Computed values

C1 N3 Nb4 (space group P-3m1) ([0001] axis strained uniaxially by +1.5%) was studied in DFT-PBEsol, where its average lateral strain equals -0.551 %.

layered hexagonal AlN (space group P63/mmc) was studied in DFT-PBEsol, where its total (electronic + ionic) dielectric constant equals 19.2. In the lab, AlN (wurtzite, P63mc) shows a static permittivity of 9.14.

Cd1 Mn1 Te2 (space group Pmmm) was studied in TPSS, where its calculated bandgap equals 0.00 eV. When Cd1 Mn1 Te2 (alloy, F-43m) is measured, the band gap is 2.1 eV (293 K, optical absorption edge).

Within rev-vdW-DF2, Pd2 S1 Se3 (space group P21) (-0.75% (001) biaxial strain) is found to have a mean in-plane stress (negative in compression) of -0.907 GPa.